orthorhombic Ba3AlHO4 (Pnma) | r2SCAN+rVV10 | density ρ: 5.46 g/cm^3 | signed distance to the hull of all other phases (positive above): -57 meV atom⁻¹ | atomisation energy per atom: 5.44 eV per atom
Yb3Ni7B2 (R-3m) | DFT (r2SCAN) | site magnetic moment (max.): 0.27 μ_B | net magnetization: 0.01 T | spin polarization ratio at the Fermi energy (absolute value): 22 %
GdAlO3 perovskite | DFT (r2SCAN) | average volume per atom: 10 Å3/atom; vs measured: volume = 10.38 Å³/atom (295 K, diffraction)
tetragonal MgHfN2 (I41/amd) | hybrid DFT (HSE06) | theoretical Eg^dir: 1.78 eV
rhombohedral GaAl2Ge2As3 (R3m) | DFT (r2SCAN) | shear modulus G: 47 GPa | Young's modulus E: 117 GPa
orthorhombic NiPd3Si4 (Pmc21), Vac_{Ni}×, Ni-rich conditions | DFT (r2SCAN) | energy of formation: 1.9 eV
RhAu2Al2 (I4/mmm) | DFT (r2SCAN) | enthalpy of formation: -0.6 eV per atom
rhombohedral Cu6MnTiSb6F42 (R-3) | hybrid DFT (HSE06) | theoretical band gap: 0.8 eV
InGaAs2 (I-42d) | hybrid DFT (HSE06) | theoretical Eg^dir: 0.86 eV; vs measured: Ga0.5In0.5As (alloy, F-43m): band gap = 0.72 eV (polycrystal, 300 K, direct, n = 5e16 to 2.5e18 cm-3, photoconductivity)
orthorhombic Ti3Sn8TaO16 (C222), (100) surface plane | r2SCAN+U | ionisation energy: 3.9 eV
cubic K6Mo2O9 (Fm-3m) | hybrid DFT (HSE06) | theoretical Eg^dir: 3.10 eV | theoretical SOC-corrected band gap: 3.09 eV
orthorhombic Ba12Ga3AlTe2O24 (Amm2) | hybrid DFT (HSE06) | theoretical band gap: 3.9 eV
rhombohedral Zr2CN (R-3m) | DFT (r2SCAN) | shear modulus G: 180 GPa | Young's modulus E: 435 GPa
monoclinic CuPt2O3 (P2/m) | DFT (r2SCAN) | enthalpy of formation: -0.6 eV per atom
hexagonal WSi2N4 (P63/mmc) | r2SCAN+rVV10 | average volume per atom: 10 Å3/atom
ScHfPt5 (P4/mmm) | DFT (r2SCAN) | enthalpy of formation: -1.0 eV per atom
tetragonal Pd5Hg2Sn (P4/mmm), (112) surface plane, slab: large | DFT (r2SCAN) | Ead of H using r²SCAN: -0.59 eV | Ead of S using r²SCAN: -0.99 eV | E_ads(H) − E_ads(S) (r2SCAN): 0.40 eV
Sc3Pd20Ge6 (Fm-3m) | DFT (r2SCAN) | shear modulus G: 37 GPa | Young's modulus E: 104 GPa
orthorhombic Al2SiO4F2 (Pnma) | hybrid DFT (HSE06) | HSE06 bulk modulus: 163 GPa | shear modulus (HSE06): 114 GPa | HSE06 Young's modulus: 278 GPa; vs measured: bulk modulus = 170.1 GPa (topaz, single crystal, 293 K, Reuss value from single-crystal elastic constants), Young's modulus = 300 GPa (topaz)
orthorhombic Ta4SnB4 (Immm) | DFT (r2SCAN) | shear modulus G: 108 GPa | Young's modulus E: 274 GPa
orthorhombic Sc3Ni (Pnma), (301) surface plane, NSP calculation | DFT (r2SCAN) | workfunction: 3.2 eV
hexagonal Co2Ir5Zn (P-6m2) | DFT (r2SCAN) | incompressibility: 291 GPa
rhombohedral CsRbNi12In14 (R3m) | r2SCAN+rVV10 | shear modulus G: 33 GPa | Young's modulus E: 81 GPa
monoclinic RuAsSe (P21/c) | r2SCAN+rVV10 | average volume per atom: 18 Å3/atom
tetragonal Sr2ZnAsN (P4/mmm) | DFT (r2SCAN) | net magnetization: 0.0 Bohr magnetons per atom
Be13Al2Si13P28 (P1) | LAK | enthalpy of formation: -0.4 eV per atom
trigonal CsCu3Co4Ge2O12 (P321), NSP calculation | r2SCAN+U | density ρ: 5.53 g/cm^3
TiNbO3(PO4) (Pc) | DFT (r2SCAN) | average volume per atom: 11 Å3/atom
tetragonal BiOCl (P4/nmm) | hybrid DFT (HSE06) | theoretical Eg^dir: 4.11 eV | theoretical SOC-corrected band gap: 3.23 eV; vs measured: smallest direct gap = 3.5 eV (298 K, optical absorption), band gap = 3.19 eV
monoclinic PtRuTe4 (P21/c) | r2SCAN+rVV10 | density ρ: 9.68 g/cm^3 | signed distance to the hull of all other phases (positive above): 109 meV atom⁻¹ | atomisation energy per atom: 4.12 eV per atom | DOS at EF: 0.68 per eV per atom
orthorhombic Mn2ZnN (Cmcm) | DFT (r2SCAN) | density ρ: 6.69 g/cm^3 | signed distance to the hull of all other phases (positive above): 16 meV atom⁻¹ | atomisation energy per atom: 3.57 eV per atom | DOS at EF: 0.30 per eV per atom
orthorhombic Ni9Si (Cmmm), (001) surface plane | DFT (r2SCAN) | E_surf: 2.5 J/m2